| Compound | Space group | System | Method | Remark | Result | expt. |
|---|---|---|---|---|---|---|
| chalcopyrite CuGaSe2 | I-42d | at 6 GPa | revPBE+D3(BJ) | without LO-TO splitting | highest Γ-point phonon frequency 280 cm^-1 | CuGaSe2 (I-42d) at ambient pressure: highest zone-centre phonon = 257 cm⁻¹ (polarised infrared reflectivity) |
| Chevrel-phase Mo<sub>6</sub>LaSe<sub>8</sub> | - | - | DFT (PBE) | doubtful | density of states within about 0.4 eV of the Fermi energy 0.282 states/eV per atom | - |